trigonal ordered Ga₀.₇₅Al₀.₂₅As₀.₅Sb₀.₅ in P3m1, -2% biaxial strain in the (11-20) plane; optPBE-vdW (remark: without LO-TO splitting); top zone-centre optical mode: 347 cm⁻¹
InSb-IV in Cmcm, +2.4% uniaxial strain along [100], other dimensions held; PET-OMat-S (machine-learned potential) (remark: without LO-TO splitting); top zone-centre optical mode: 145 cm⁻¹ [experiment: unstrained InSb (zinc blende, F-43m): highest zone-centre phonon 180 cm⁻¹ (Raman spectroscopy)]
cubic MgIrSb in F-43m; HSE06 (remark: without LO-TO splitting); top zone-centre optical mode: 259 cm⁻¹
rhombohedral RbBrF₂ in R-3m, -0.75% biaxial strain in the (0001) plane; HSE06 (remark: without LO-TO splitting); top zone-centre optical mode: 476 cm⁻¹